Formula  Space group  Case  Theory  Remark  Result  measured
monoclinic SnHfS4  C2/m  ultrathin sheet, 2-layer  PBE+D3(BJ)  -  E_vac − E_CBM 6.20 eV  -
Ta2W3CN4  P-6m2  O substituting for C, 1 in 4  DFT (PBE)  -  density of electronic states g(E) within roughly 0.4 eV on either side of the Fermi level 0.372 states/eV per atom  -
orthorhombic ScBaO2I(100) surface  Cmcm  6.0 Å thick film  r2SCAN+D3(BJ)-ATM  -  ionization potential (IP) 6.21 eV  -
Bi3SbTe6  -  neutral antisite antimony on the bismuth sublattice (site 3 of 3) in a sheet, supercell size: 20 atoms  DFT (PBEsol)  -  theoretical HOMO-LUMO energy gap ΔE_HL 0.684 eV  -
anti-CdCl2-type Cs2O  R-3m  (11-20) surface, 6.2 Å film  DFT (PBEsol)  -  surface energy 0.23 J m-2  -
tetragonal AlInCs2BrCl5  I4mm  -  DFT (PBEsol)  doubtful  hole effective mass m_h* harmonically averaged over directions 0.931 m_e  -
monoclinic InSe  C2/m  sheet, 2 layers  hybrid DFT (HSE06)  -  theoretical bandgap 2.20 eV  InSe (gamma, layered, R3m): optical gap = 1.48 eV (few layers, 5 layers, 300 K, photoluminescence)
monoclinic AgAu6  C2/m  -  EAM (force field)  -  cell volume per atom 16.9 A^3/atom  -
trigonal silicon carbide  P3m1  neutral vacant carbon site (site 1 of 5), supercell size: 40 atoms  GFN1-xTB (tight binding)  -  theoretical maximum gap around the Fermi energy 0.858 eV; theoretical HOMO-LUMO energy gap ΔE_HL 0.000 eV  undoped SiC (α (hexagonal), P63mc): band gap = 2.9 eV
orthorhombic boron nitride  Fmm2  ultrathin sheet, 3-layer  DFT-LDA  -  electron effective mass 0.42 m_e  -
orthorhombic SnSiO4(100) surface  Pmn21  5.9 Å thick film  rigid-ion Morse (force field)  -  surface energy 1.41 J m-2  -
orthorhombic MgHg2STe2(100) surface  Imm2  8.9 Å thick film  DFT (PBEsol)  -  ionization potential (IP) 5.28 eV  -
trigonal AlInN2  P3m1  carbon dopant on a nitrogen site (next to 3 Al and 1 In), sublattice concentration 1/18  DFT-LDA  -  theoretical maximum gap around the Fermi energy 1.172 eV; theoretical HOMO-LUMO energy gap ΔE_HL 0.000 eV  Al0.5In0.5N (alloy, wurtzite, P63mc): optical gap = 2.56 eV (film, sputtered on sapphire, degenerate n-type 10^20-10^21 cm-3, Burstein-Moss shifted)
monoclinic Ga2In2SbAs3  Pm  -  DFT (PBE)  -  formation energy -0.21 eV/atom  -
HfSnS2Se2  Cm  -  DFT-LDA  -  density of electronic states g(E) within roughly 0.2 eV on either side of the Fermi level 0.239 states/eV per atom  -
orthorhombic bismuth selenochloride(001) surface  Pnma  11.2 Å thick film  AM05  -  theoretical bandgap 1.72 eV  -